Simulation summary

r²SCAN+rVV10 run on B2HNO (Pnma, #62) finished: volume per atom = 9.4 Å3/atom
r2SCAN run on Cu3Pt3Ru4Ir2O24 (Immm) finished: mass density = 8.61 g/cm³, energy relative to competing phases = 3 meV/atom, cohesive energy (E_coh) = 4.65 eV atom⁻¹, DOS(EF) = 0.31 per eV per atom
HSE06 run on N3WY (R3c, #161) finished: calculated minimum vertical gap between the valence and conduction bands = 2.58 eV
the study of a defect in HSE06 (with r²SCAN's lattice and size correction) run on vacancy-ordered double perovskite Cs2I6Pt, H in an interstitial position (H_i) finished: donor level below the CBM (HSE06) = 0.78 eV, EA − E_VBM of the defect (HSE06) = 0.63 eV, HSE06 depth of the defect's deepest level from the nearer band edge = 0.63 eV, H⁺ interstitial formation energy at the valence band edge with respect to gas-phase H2 (HSE06 hybrid functional) = 0.80 eV
r2SCAN run on CsLaRh4Si4 (P4/mmm, #123) finished: shear modulus μ = 40 GPa, Young's modulus E = 100 GPa
r²SCAN+rVV10 run on (10-1) B2HfMg3O8 surface (P21/c, #14) finished: surface energy γ = 1.20 J m-2
r2SCAN run on CuPS (Pna21) finished: total magnetic moment per atom = 0.00 μB per atom
r²SCAN-L run on MgPt (P4/mmm, #123) finished: total magnetic moment per atom = 0.00 μB per atom
r2SCAN run on Gd25Rh53 (P-3m1, #164) finished: ΔEf = -0.71 eV atom⁻¹
HSE06 run on InClF2 (P3221) finished: calculated minimum vertical gap between the valence and conduction bands = 4.14 eV
r²SCAN+rVV10 run on B6CsO2Sc4 (R-3m, #166) finished: K0 = 154 GPa
r2SCAN run on CaCo2Ge2 (I4/mmm, #139) finished: mass density = 6.29 g/cm³, energy relative to competing phases = -54 meV/atom, cohesive energy (E_coh) = 4.26 eV atom⁻¹, DOS(EF) = 0.35 per eV per atom
r2SCAN run on (0001) D019 AlZr3 surface finished: surface energy γ = 1.83 J m-2
r2SCAN run on AlCuSe4Si (I-4, #82) finished: K0 = 46 GPa
r2SCAN run on Al2V4O9 (P-3c1), (11-20) surface finished: surface energy γ = 1.76 J m-2
G₀W₀@r²SCAN run on alpha-AsGaO4 finished: bandgap calculated with G0W0 = 6.64 eV
r2SCAN run on LuGa3 (P63/mmc) finished: ΔEf = -0.49 eV atom⁻¹; vs measured: LuGa3 (Pm-3m): formation enthalpy = -209 kJ/mol (high-temperature direct synthesis calorimetry)
r²SCAN+rVV10 run on N2NaTa (Pna21, #33) finished: volume per atom = 15.3 Å3/atom
r2SCAN run on CsNb4O10 (Cm) finished: shear modulus μ = 17 GPa, Young's modulus E = 44 GPa
r2SCAN run on W2ReSi6 (C2/m) finished: K0 = 237 GPa
r²SCAN+rVV10 run on Be4CdHf10Si8Ta2Te4 (C2/m, #12) finished: mass density = 9.54 g/cm³, energy relative to competing phases = 70 meV/atom, cohesive energy (E_coh) = 5.85 eV atom⁻¹, DOS(EF) = 0.26 per eV per atom
r2SCAN run on (10-13) Co3GaTa2 surface (P63/mmc, #194) finished: surface energy γ = 2.57 J m-2
r²SCAN+rVV10 run on Cl6OSi2 (C2/c, #15) finished: mass density = 1.96 g/cm³, energy relative to competing phases = 19 meV/atom, cohesive energy (E_coh) = 4.00 eV atom⁻¹
r2SCAN run on Mn9Cu2Al5 (R-3m), (01-12) surface finished: surface energy γ = 1.54 J m-2
RPBE run on (001) C3NScTi3 surface (P4/nmm, #129) finished: hydrogen adsorption energy calculated with the RPBE functional = -0.26 eV
PBEsol run on (0001) Hf6N9Na2Tl surface (P-31m, #162) finished: ionization energy = 2.62 eV
r2SCAN run on (100) AlBeInP4Si surface (I-4, #82) finished: surface energy γ = 1.27 J m-2
r2SCAN run on BiSeU2 (R-3m, #166) finished: ΔEf = -0.92 eV atom⁻¹
r2SCAN run on Mo2NaO5 (P-1, #2) finished: volume per atom = 11.9 Å3/atom
the study of doping limits (r²SCAN, against HSE06's band edges) run on MgO8Zn7 (P3m1, #156) finished: p-type pinning level E_pin − E_VBM = 0.18 eV, n-type doping limit below the conduction band minimum = -1.60 eV
r²SCAN+rVV10 run on BLiMgN2 (I-4m2, #119) finished: volume per atom = 12.5 Å3/atom
r2SCAN run on Cu4TiTe4 (P-43m) finished: mass density = 6.30 g/cm³, cohesive energy (E_coh) = 3.60 eV atom⁻¹